First-principles data

GGA-PBE predicts that BaPtSn (P-6m2) has a calculated band gap of 0.00 eV.

HSE06@PBE gives GeY2S4 (I-4m2) ([001] axis strained by +2.25%, remaining dimensions unchanged) a calculated band gap of 1.96 eV.

DFT-LDA predicts that Nb5TiN6 (P-3m1) has a calculated band gap of 0.00 eV.

HSE06@PBE predicts that rhombohedral SbI3 (R-3) (at 4 GPa) has a calculated band gap of 2.44 eV. In the lab, SbI3 (R-3) at ambient pressure shows a band gap of 2.3 eV.

revTPSS predicts that Ge15Si (Pm) (remark: doubtful: so small a gap may close between the k-points) has a calculated band gap of 0.04 eV.

GGA-PBEsol gives Cd2NF (R-3m) ([0001] axis strained by +1.5%, remaining dimensions unchanged) a calculated band gap of 0.00 eV. Experimentally, unstrained Cd2NF (alloy, Fm-3m) has an optical gap of 2.48 eV (298 K, UV-vis diffuse reflectance).

HSE gives Al3NPAs (P3m1) (uniaxial [0001] strain of +2.4%) a calculated band gap of 0.00 eV.

GGA-PBEsol gives ordered Sc0.875Al0.125N (C2/m) (uniaxial [010] strain of +1.5%) a calculated band gap of 0.00 eV.